Calculations on Zr2SnGeO8 in P2/m with rSCAN (remark: doubtful: it includes the strain energy of another functional's geometry) yield a heat of formation of -2.78 eV/atom.
Calculations on a (010)-oriented surface of HfPtSi in Pnma (7.8 Å film) with revTPSS yield a calculated VBM–CBM gap of 0.00 eV.
Calculations on ordered In0.5Al0.5N in Pmn21 with PBE+SOC yield a calculated VBM–CBM gap of 1.07 eV. In experiments on In0.5Al0.5N (alloy, wurtzite, P63mc), the optical gap is 2.56 eV (film, sputtered on sapphire, degenerate n-type 10^20-10^21 cm-3, Burstein-Moss shifted).
Calculations on a sheet of Ga2SeS in R3m (3 layers) with HSE06@PBE (remark: doubtful) yield a conduction band minimum below the vacuum level of 3.43 eV.
With PET-OMat-S (machine-learned potential), we obtain for ordered AlSb0.75As0.25 in P-43m a bulk modulus of 52 GPa.
With r²SCAN, we obtain for Li2FeNiO4 in I-4m2 a largest atomic spin magnetic moment of 3.187 Bohr magnetons.
Calculations on a nanosheet of orthorhombic GeS in Pnma (4 layers) with HSE06@PBE yield a conduction band minimum below the vacuum level of 3.34 eV. Measurements on GeS (Pnma) find an electron affinity of 4.11 eV (photoemission ionisation energy minus band gap).
With GGA-PBE, we obtain for a (010)-oriented surface of TaWSi4 in Cmmm (8.0 Å film) a work function Φ of 4.35 eV.
With GGA-PBEsol, we obtain for sodium on the calcium site (NaCa) in 6R-CaSi2 in R-3m (1 in 8) a density of electronic states g(E) within roughly 0.4 eV on either side of the Fermi level of 0.175 states/eV per atom.
With GGA-PBEsol, we obtain for Al2NP in R3m a mean atomic volume of 14.9 Å³ per atom.
Calculations on a (001)-oriented surface of Al2Si2O7 in C2/c (4.4 Å film) with r²SCAN yield a specific surface energy of 1.65 J/m².
With rVV10, we obtain for the (0001) surface of omega-Zr in P6/mmm (5.2 Å film) a work function Φ of 4.01 eV. In experiments on Zr (α, P63/mmc), the work function is 4.05 eV.